Simulation summary

With WC, we obtain for CdCaF<sub>4</sub> (space group I4<sub>1</sub>/amd, tetragonal) (remark: without LO-TO splitting) a highest-frequency Γ mode without LO–TO splitting of 393 cm⁻¹.
Calculations on Ti<sub>4</sub>Sc<sub>2</sub>C<sub>3</sub> (space group C2/m, monoclinic) with r2SCAN (remark: without LO-TO splitting) yield a highest-frequency Γ mode without LO–TO splitting of 621 cm⁻¹.
With SevenNet-0 (machine-learned potential), we obtain for CuYP<sub>2</sub> (space group I-4m2, tetragonal) (remark: without LO-TO splitting) a highest-frequency Γ mode without LO–TO splitting of 395 cm⁻¹.
Measurements on TiMg2O4 (alloy, Fd-3m) find a highest zone-centre phonon of 728 cm⁻¹ (Raman spectroscopy). With r2SCAN, we obtain for TiMg<sub>2</sub>O<sub>4</sub> (space group C2/m, monoclinic) (remark: without LO-TO splitting) a highest-frequency Γ mode without LO–TO splitting of 745 cm⁻¹.
With r2SCAN, we obtain for Rb2PbSb2 (space group Ibam) (remark: without LO-TO splitting) a highest-frequency Γ mode without LO–TO splitting of 150 cm⁻¹.
Calculations on Ba3Y (space group P-6m2) with r2SCAN (remark: without LO-TO splitting) yield a highest-frequency Γ mode without LO–TO splitting of 102 cm⁻¹.
Calculations on ordered W<sub>0.25</sub>Mo<sub>0.75</sub>S<sub>0.25</sub>Se<sub>1.75</sub> (space group P3m1, trigonal) (pressurized to 1.5 GPa) with rVV10 (remark: without LO-TO splitting) yield a highest-frequency Γ mode without LO–TO splitting of 412 cm⁻¹.
Calculations on SnSi5C2 (space group Amm2) with GFN1-xTB (tight binding) (remark: doubtful: it relaxed to a cell whose proportions differ from the given one's by over 8%; without LO-TO splitting) yield a highest-frequency Γ mode without LO–TO splitting of 730 cm⁻¹.
With PBEsol, we obtain for Al<sub>2</sub>In<sub>4</sub>AsSb<sub>5</sub> (space group P3m1, trigonal) (-1% (0001) biaxial strain) (remark: without LO-TO splitting) a highest-frequency Γ mode without LO–TO splitting of 315 cm⁻¹.
With PBEsol, we obtain for CuAu<sub>4</sub> (space group I4/mmm, tetragonal) (remark: without LO-TO splitting) a highest-frequency Γ mode without LO–TO splitting of 201 cm⁻¹.
When Ga2ZnO4 (Fd-3m) is measured, the highest zone-centre phonon is 714 cm⁻¹ (Raman). With PBEsol, we obtain for Ga<sub>2</sub>ZnO<sub>4</sub> (space group Cmcm, orthorhombic) (remark: without LO-TO splitting) a highest-frequency Γ mode without LO–TO splitting of 650 cm⁻¹.
With HISS, we obtain for Ti2Co (space group I4/mmm) (remark: without LO-TO splitting) a highest-frequency Γ mode without LO–TO splitting of 344 cm⁻¹.